Computed values

According to r2SCAN, monoclinic bismuth oxide has a theoretical smallest direct gap of 2.909 eV. When Bi2O3 (β, tetragonal, P-421c) is measured, the band gap is 2.58 eV. At the PBE0-1/3 level, Ga$_{2}$Al$_{4}$P$_{3}$Sb$_{3}$ (space group No. 115) (P-4m2 order with 22% unlike pairs) shows a theoretical smallest direct gap of 2.224 eV. At the HSE06+D3 level, BeS (beryllium sulfide) (space group No. 164) shows a theoretical smallest direct gap of 5.855 eV and a hole mass (harmonic mean over directions) of 0.840 m_e. According to LDA, K$_{2}$HgGeSe$_{4}$ (space group No. 121) has a theoretical smallest direct gap of 1.347 eV. At the SCAN level, K$_{2}$HfPoO$_{6}$ (space group No. 225) shows a theoretical smallest direct gap of 0.919 eV. At the HSE12 level, fcc argon (space group No. 225) shows a theoretical smallest direct gap of 10.81 eV. Experimentally, it has a band gap of 14.2 eV (exciton series limit in absorption and reflection). According to r2SCAN0, Sc3IrO6 (space group R-3) (+1% biaxial strain in the (0001) plane) has a theoretical smallest direct gap of 4.927 eV. According to r2SCAN+rVV10, C5H5Br2N (space group Pca21) (at 4.5 GPa) has a theoretical smallest direct gap of 2.292 eV. According to r2SCAN+D3(BJ), Ti$_{2}$Sn$_{2}$S$_{7}$Se (space group No. 156) (on the lattice of Hf2Sn2S7Se) has a theoretical smallest direct gap of 0.544 eV. According to HSE06, RaBi$_{2}$O$_{6}$ (space group No. 162) has a theoretical smallest direct gap of 2.766 eV and a hole mass (harmonic mean over directions) of 1.668 m_e. According to HSE06+D3, C$_{2}$H$_{9}$N$_{4}$O$_{4}$As (space group No. 9) has a theoretical smallest direct gap of 6.524 eV. At the MS0 level, GeH$_{2}$F$_{2}$ (space group No. 12) shows a theoretical smallest direct gap of 3.923 eV. According to r2SCAN50, KAg$_{2}$PCl$_{6}$ (space group No. 146) has a theoretical smallest direct gap of 6.832 eV. At the HSE06 level, Pb5S2SeTe2 (space group R-3m) shows a theoretical smallest direct gap of 0.983 eV. At the HSE06 level, MgAg$_{2}$SnSe$_{4}$ (space group No. 121) (+0.75% biaxial strain in the (110) plane) shows a theoretical smallest direct gap of 1.048 eV, an energy relative to the unstrained cell of 0.694 meV/atom and a mean in-plane stress, positive in tension of 0.551 GPa. According to r2SCAN, Ba$_{2}$PdO$_{3}$ (space group No. 71) has a theoretical smallest direct gap of 0.777 eV.